With MACE-MPA-0 (machine-learned potential), we obtain for VTi<sub>2</sub>HfN<sub>4</sub> (space group Cm, no. 8) a bulk modulus K of 242 GPa. Calculations on CuFeZr<sub>3</sub> (space group Fmmm, no. 69) with PET-OMat-S (machine-learned potential) yield a bulk modulus K of 101 GPa. Calculations on Al<sub>2</sub>Mn (space group P4/mmm, no. 123) (with the lattice vectors of MnGa<sub>2</sub>) with PET-OMat-S (machine-learned potential) yield a bulk modulus K of 96 GPa. With MACE-MPA-0 (machine-learned potential), we obtain for ordered Mg<sub>0.25</sub>Hg<sub>0.75</sub>Te (space group P-43m, no. 215) a bulk modulus K of 36 GPa. Calculations on C<sub>6</sub>H<sub>28</sub>N<sub>6</sub>S<sub>6</sub>Si<sub>2</sub> (space group P-1, no. 2) with MACE-MPA-0 (machine-learned potential) yield a bulk modulus K of 17 GPa. With SevenNet-l3i5 (machine-learned potential), we obtain for Fe3Co3Ni2 (space group Fmmm) a bulk modulus K of 231 GPa. With SevenNet-0 (machine-learned potential), we obtain for NiInSb (space group F-43m, no. 216) a bulk modulus K of 87 GPa. With r2SCAN, we obtain for PtCo (space group P4/nmm, no. 129) a bulk modulus K of 239 GPa. With MACE-MPA-0 (machine-learned potential), we obtain for NbZr<sub>2</sub>CrN<sub>4</sub> (space group C2/m, no. 12) a bulk modulus K of 218 GPa. With PBEsol, we obtain for CuFe<sub>2</sub>Cr (space group I4/mmm, no. 139) (remark: doubtful) a bulk modulus K of 192 GPa. With PBEsol, we obtain for TiBaS<sub>3</sub> (space group P3m1, no. 156) a bulk modulus K of 67 GPa. Experiment gives TiBaS3 (P63/mmc) a bulk modulus of 55.4 GPa (powder, synchrotron XRD in a diamond anvil cell). Calculations on Ga<sub>3</sub>InAsSb<sub>3</sub> (space group Amm2, no. 38) with r2SCAN yield a bulk modulus K of 54 GPa. With WC, we obtain for Se (space group Pm-3m, no. 221) a bulk modulus K of 82 GPa. In the lab, Se (P3121) shows a bulk modulus of 7.9 GPa (298 K, isothermal, crystalline). Calculations on Pb<sub>3</sub>PdSr (space group I4mm, no. 107) with HSE12 yield a bulk modulus K of 52 GPa. Calculations on GaPtV (space group P6<sub>3</sub>/mmc, no. 194) with PET-OMat-S (machine-learned potential) (remark: not the ground state) yield a bulk modulus K of 163 GPa. Calculations on SnFeMn<sub>14</sub> (space group Amm2, no. 38) with SevenNet-0 (machine-learned potential) yield a bulk modulus K of 248 GPa. With HSE06, we obtain for Al2SSeTe (space group No. 8) a bulk modulus K of 28 GPa. Calculations on YbCl2 (space group Pnnm) with HSE06 yield a bulk modulus K of 24 GPa. With MACE-MPA-0 (machine-learned potential), we obtain for TlLuTe2 (space group P63/mmc) a bulk modulus K of 28 GPa. With r2SCAN, we obtain for ordered GaSb<sub>0.5</sub>P<sub>0.5</sub> (space group Pmc2<sub>1</sub>, no. 26) (with the lattice vectors of Ga<sub>2</sub>AsP) a bulk modulus K of 112 GPa. Calculations on Sn<sub>3</sub>Ga<sub>5</sub> (space group P4/mmm, no. 123) with PET-OMAD-S (machine-learned potential) yield a bulk modulus K of 53 GPa. With PBEsol, we obtain for Zn<sub>2</sub>Ge<sub>3</sub>O<sub>8</sub> (space group C2/m, no. 12) a bulk modulus K of 161 GPa. Calculations on VW<sub>2</sub>ZrC<sub>4</sub> (space group C2/m, no. 12) with MACE-MPA-0 (machine-learned potential) yield a bulk modulus K of 305 GPa. With PET-OMat-S (machine-learned potential), we obtain for Al<sub>2</sub>PtBa (space group Cmcm, no. 63) a bulk modulus K of 55 GPa. With r2SCAN+D3(BJ), we obtain for rock-salt CdO a bulk modulus K of 154 GPa. In the lab, it shows a bulk modulus of 150 GPa (powder, high-pressure X-ray diffraction). With PBEsol, we obtain for GaLuO<sub>3</sub> (space group Imma, no. 74) a bulk modulus K of 184 GPa. Calculations on MoP (space group P6<sub>3</sub>/mmc, no. 194) with PBEsol yield a bulk modulus K of 237 GPa. Experimentally, MoP (WC-type hexagonal, P-6m2) has a bulk modulus of 213 GPa (powder, 300 K, high-pressure synchrotron XRD). With HSE06, we obtain for Cd<sub>2</sub>Os<sub>2</sub>LaC (space group P4/mmm, no. 123) a bulk modulus K of 158 GPa. With PBEsol, we obtain for CdZn<sub>4</sub>Sc<sub>6</sub>Si (space group Cmmm, no. 65) a bulk modulus K of 85 GPa. With PBEsol, we obtain for In<sub>3</sub>Ca (space group Pm-3m, no. 221) a bulk modulus K of 44 GPa. With PET-OMat-S (machine-learned potential), we obtain for TlLuSe<sub>2</sub> (space group R-3m, no. 166) a bulk modulus K of 41 GPa. With MACE-MPA-0 (machine-learned potential), we obtain for ZrGeO4 (space group P21/c) a bulk modulus K of 184 GPa. In experiments on ZrGeO4 (I41/a), the bulk modulus is 238 GPa (high-pressure angle-dispersive powder X-ray diffraction).